Calculated properties

Formula; Space group; Case; Method; Remark; Result; lab value
(11-20) Ga2NAs surface; P3m1; t_film = 5.4 Å; PBEsol; -; γ_surf 0.41 J/m²; -
(001) C54-titanium disilicide surface; -; t_film = 6.3 Å; PBE; doubtful: it includes the strain energy of another functional's geometry; γ_surf 1.89 J/m²; -
(010) Hg2ZnTe3 surface; Imm2; t_film = 13.8 Å; HSEsol; -; electron affinity 4.26 eV; -
Mg3Zn2O5; C2/m; (100) surface, 8.6 Å film; PBE+U; doubtful: it includes the strain energy of another functional's geometry; γ_surf 2.55 J/m²; -
RuCo5Ni; Cm; -; PBE; -; net spin moment 1.24 Bohr magnetons per atom; -
(10-10) MgCdZnTe3 surface; P63mc; t_film = 7.7 Å; PET-OMAD-S (machine-learned potential); -; γ_surf 0.25 J/m²; -
AuCu3; P-6m2; neutral antisite Au on the Cu sublattice (AuCu) (next to 12 Cu), simulation box of 36 atoms; PBEsol; -; "mean radial displacement of the defect's first coordination shell (positive outward) 0.063 Å; largest displacement of a host atom 0.088 Å"; -
Ge4Si; C2/m; neutral Si-site vacancy (VSi), Si-rich limit, 30-atom supercell; LDA; -; E_form 2.53 eV; -
(11-20) 2H-elemental silicon surface; -; 11.5 Å slab, dangling bonds saturated with H; PBE0@PBE; -; E_vac − E_VBM 5.32 eV; -
GaSc2AlO6; R3; -; MACE-MPA-0 (machine-learned potential); -; "C44 83.15 GPa; Γ-point frequency of the computational cell's topmost phonon branch 654.9 cm⁻¹; mixing enthalpy with respect to R3 GaAl3O6 and R3 GaSc3O6 16.19 meV atom⁻¹; ν (Hill average) 0.286; polycrystalline longitudinal elastic wave velocity vl 8.075 km/s; polycrystalline transverse sound velocity 4.423 km/s"; -
Zn2HfSnO6; R3; neutral Hf-site vacancy (VHf), vs. pure elements, 40 atoms/cell; PBE; -; E_form 15.52 eV; -
Ta2ReRu; Fm-3m; -; PBE; -; ΔHf -0.36 eV per atom; -
GeBi2Te4; R-3m; -; LDA; doubtful: it includes the strain energy of another functional's geometry; ΔHf -0.12 eV per atom; formation enthalpy = -114 kJ/mol
(10-10) cinnabar-type mercury(II) selenide surface; -; t_film = 9.8 Å; PBEsol; -; γ_surf 0.35 J/m²; -
9R elemental lithium; -; neutral monovacancy (VLi) (site 1 of 2), vs. pure elements, 48 atoms/cell; PBEsol; -; E_form 0.63 eV; -
TaW; -; (100) slab, thickness ≈ 8 Å; PBEsol; -; vacuum work function 3.41 eV; -
Hf2S2SeTe; P3m1; -; r²SCAN+D3(BJ); -; ΔHf -1.57 eV per atom; -
(110) rock-salt caesium iodide surface; -; t_film = 16.7 Å; PBE; -; "nearest-neighbor distance averaged over all atoms 3.844 Å; slab thickness between the outermost nuclei 13.77 Å; minimum distance between any two atoms 3.800 Å"; -
Mg2PtO4; Imma; neutral O-site vacancy (VO) (next to 2 Mg and 2 Pt), vs. pure elements, 28 atoms/cell; LDA; -; E_form 3.80 eV; -
barium tellurate; I41/a; -; SevenNet-0 (machine-learned potential); -; cell volume per atom 17.9 Å^3/atom; BaTeO4 (P21/c): volume = 16.71 Å³/atom (295 K, diffraction)
In8AlGaP6As4; P1; -; PBE; doubtful: the gap is so narrow that the bands may be inverted; hole effective mass mh* harmonically averaged over directions 0.057 mₑ; -
B3PN2; -; nanosheet; WC; -; calculated VBM–CBM gap 2.01 eV; -
LaRu2Si2; I4/mmm; -; rSCAN; -; mean density of states in a window of roughly ±0.4 eV centred on EF 0.445 states/eV per atom; -
WMoSe4; P-6m2; Cr substituting for Mo, under -1.2% of biaxial strain in the (0001) plane, 1 in 4; LDA; doubtful; "calculated largest energy gap near the Fermi level 0.697 eV; calculated electronic gap between occupied and empty levels 0.697 eV"; Mo0.5W0.5Se2 (monolayer, P63/mmc): optical gap = 1.57 eV (monolayer, 300 K, photoluminescence)
(100) FeB-type hafnium monosilicide surface; Pnma; t_film = 6.9 Å; r²SCAN+rVV10; -; calculated VBM–CBM gap 0.00 eV; -
(110) TiVMnCo surface; P4mm; t_film = 6.2 Å; PBEsol; doubtful: it includes the strain energy of another functional's geometry; γ_surf 2.87 J/m²; -
Mo3S4SeTe; Cm; nanosheet, 3 layers thick; r²SCAN+D3(BJ); doubtful; E_vac − E_VBM 4.37 eV; -
LaRhSi3; I4mm; Pd dopant on a Rh site (PdRh), Pd doping level: 20%; r2SCAN; -; mean density of states in a window of roughly ±0.4 eV centred on EF 0.316 states/eV per atom; -
(101) bismuth oxyselenide surface; I4/mmm; t_film = 3.7 Å; PW91; -; E_vac − E_VBM 4.83 eV; Bi2O2Se (I4/mmm): ionisation energy = 5.1 eV (n-type, valence band level)
YSi2NbO8; I-4; N dopant on an O site (NO) (site 1 of 2), sublattice concentration 1/16; AM05; -; "total spin moment ms of the cell 1 μ_B; largest local spin magnetic moment μ_spin 0.596 μ_B"; -
NaScZn4N4; P2/m; (100) surface, 11.5 Å film; r²SCAN+D3(BJ); -; electron affinity 2.54 eV; -
4H-cadmium diiodide; P63mc; -; PBE+D3(BJ); -; "lattice parameter along the a axis 4.245 Å; length of lattice vector c 13.62 Å"; a = 4.24, c = 13.67 Å (Cd(OH)Cl type (C27))